1. monoclinic AuAg₃CsRbAs₂ [Cm, No. 8], fixed RbCsAg₃AuP₂ cell: hybrid DFT (HSE06) calculated Eg 1.53 eV
2. cubic Fe₅Ti [F4̄3m, No. 216], P = 5 GPa: OFR2 calculated Eg 0.00 eV
3. Cd5S3Te2 [C2]: hybrid DFT (HSE06) calculated Eg 1.62 eV [expt.: CdS0.6Te0.4 (alloy): optical gap 1.54 eV (film, direct allowed transition, Tauc plot)]
4. WZ indium phosphide: hybrid DFT (HSE06) calculated Eg 1.45 eV [expt.: InP (P63mc): band gap 1.42 eV (nanostructure, 300 K, photoluminescence)]
5. trigonal barium phosphide [P3̄m1, No. 164]: rev-vdW-DF2 calculated Eg 0.36 eV
6. rhombohedral W₂GaCuO₆ [R3, No. 146], (0001) plane strained biaxially by -0.8%: hybrid DFT (HSE06) calculated Eg 0.00 eV
7. orthorhombic germanium diselenide [C222₁, No. 20]: hybrid DFT (HSE06) calculated Eg 2.09 eV [expt.: GeSe2 (amorphous): optical gap 2.18 eV (298 K, Tauc gap)]
8. hexagonal Ca₂Zn₂GeSn [P6̄m2, No. 187]: DFT (r2SCAN) calculated Eg 0.00 eV
9. monoclinic Al₂Li₂SeS₃ [C2, No. 5]: HISS calculated Eg 4.75 eV
10. orthorhombic HfTiZr₂O₈ [C222, No. 21], fixed Zr₂TiGeO₈ cell: r²SCAN0 calculated Eg 5.91 eV
11. tetragonal Zr₂HfYN [P4/mmm, No. 123], fixed ScHfZr₂N cell: HSEsol+SOC calculated Eg 0.00 eV
12. cubic RhRuZr₂ [Fm3̄m, No. 225]: WC calculated Eg 0.00 eV
13. Be2Zn3CdSe2Te4 [C2], -1% uniaxial strain along [100]: hybrid DFT (HSE06) calculated Eg 2.14 eV
14. rhombohedral Sn₄SSe₂Te [R3m, No. 160], fixed Ge₄SSe₂Te cell: rSCAN calculated Eg 0.00 eV
15. tetragonal In₂Ir [I4/mcm, No. 140]: hybrid DFT (HSE06) calculated Eg 0.00 eV
16. stannite ZnCu₂SiTe₄, -1.5% uniaxial strain parallel to [110]: DFT (r2SCAN) calculated Eg 0.40 eV [expt.: unstrained ZnCu2SiTe4 (stannite, I-42m): band gap 1.47 eV (300 K, direct)]